Calculated properties

Within PBE+D3, Se_I (site 3 of 6) in 6H-cadmium iodide [P3m1] (with 16.7% selenium) is found to have a calculated widest gap near the Fermi level of 1.438 eV and a calculated gap between filled and empty levels of 0.000 eV. Measurements on undoped CdI2 (phase not stated) find a band gap of 3.1 eV (bulk).
Within AM05, monoclinic BCsSe3 [P21/c] is found to have a volume of 30 Å³ per atom. In experiments on it, the volume is 28.56 Å³/atom (diffraction).
The (100) surface of O'3-NaNiO2 [C2/m] (7.5 Å film) was studied in HSE03, where its largest spin moment on one atom equals 0.911 μB.
Within rVV10, a neutral Ge vacancy in a sheet of GeSb2Se2Te2 (28-atom cell, from the pure elements) is found to have a formation energy of 1.1 eV.
D019 Ni3Zr [P63/mmc] was studied in SCAN, where its density of states within about 0.4 eV of the Fermi level equals 0.340 states/eV per atom.
rhombohedral Ga2NP [R3m] was studied in PBEsol+D3 (remark: doubtful), where its density of states within about 0.4 eV of the Fermi level equals 0.065 states/eV per atom.
The (1 1 0) face of tetragonal AlNbRu2 [P4/mmm] (film 4.4 angstroms in thickness) was studied in DFT (PBEsol), where its work function equals 4.4 eV.
Within r2SCAN+D3(BJ), P_S (next to 3 Nb) in trigonal MoNbSSe3 [P3m1] (1/6 substitution) is found to have a substitution energy of 2.0 eV.
Within DFT (PBE), neutral Bi_i in trigonal BiMg3Sb [P3m1] (biaxially strained by -0.8% in the (0001) plane, supercell of 45 atoms, pure-element chemical potentials) (remark: doubtful: it includes the strain energy of another functional's geometry) is found to have a formation energy of 2.1 eV.
Within AM05, Se_Cl in monoclinic ClCsO3 [P21/m] (with 25% selenium) is found to have a net spin moment of the cell of 1 μB and a largest spin moment on one atom of 0.247 μB.
The (001) surface of HfTiO4 [P2/c] (10.2 Å film) was studied in MACE-MPA-0+D3(BJ) (machine-learned potential) (remark: doubtful: this method may have relaxed the cell to another structure than the given one), where its surface energy equals 1.7 J/m².
A neutral Zr-on-Hf antisite (site 2 of 2) in Hf3ZrO8 [Amm2] (24-atom cell, from the pure elements) was studied in r2SCAN meta-GGA (remark: doubtful: it includes the strain energy of another functional's geometry), where its formation energy equals 0.3 eV.
Within DFT (PBEsol), monoclinic ordered PtGe0.5Si0.5 [P21/m] is found to have a volume of 16 Å³ per atom.
A 2D form of alpha-germanium selenide [Pnma] (2L) was studied in rev-vdW-DF2, where its mean distance to the nearest neighbour equals 2.558 Å, its height between the outermost atoms equals 8.144 Å and its mean spacing of the layers equals 5.552 Å.
Within rVV10, Cl_Se (site 2 of 2) in trigonal ordered MoSe0.5Te1.5 [P3m1] (with 12.5% chlorine) (remark: doubtful) is found to have a net spin moment of the cell of 0.246 μB and a largest spin moment on one atom of 0.079 μB.
The (001) surface of MnAs [Pnma] (11.9 Å film) was studied in rev-vdW-DF2, where its density of states within about 0.2 eV of the Fermi level equals 0.673 states/eV per atom, its spin polarisation near the Fermi level equals -31.61 % and its largest spin moment on one atom equals 2.686 μB.
Within DFT (PBE), the (1 1 0) face of zincblende beryllium sulfide (film 10.3 angstroms in thickness) is found to have an electron affinity of 3.6 eV.
Ga_Li in tetragonal LiSb [P4/mmm] (1/16 substitution) was studied in DFT (PBEsol) (remark: doubtful), where its density of states within about 0.4 eV of the Fermi level equals 0.357 states/eV per atom.
Within DFT (PBE), neutral H_i in tetragonal SiTiY [P4/nmm] (24 atoms/cell) is found to have a largest shift of a host atom of 0.071 Å.
cubic InP4Y3 [Pm-3m] was studied in SevenNet-0 (machine-learned potential), where its bulk modulus equals 89 GPa.
Within MACE-MPA-0+D3(BJ) (machine-learned potential), a neutral Sn-on-S antisite in Sn2SSe3 [P3m1] (24-atom cell, from the pure elements) is found to have a formation energy of 1.0 eV.
Within r2SCAN meta-GGA, rhombohedral KNbS3 [R3m] is found to have a calculated band gap of 0.7 eV.
Within optB86b-vdW, a thin film exposing the (001) face of nickel germanide (around 9 angstroms thick, outermost germanium swapped out for silicon) is found to have a work function of 4.6 eV.
Within DFT (PBE), Au_Mn in rocksalt manganese(II) oxide [Fm-3m] (1/16 substitution) (remark: not the ground state; doubtful) is found to have a substitution energy of 2.1 eV.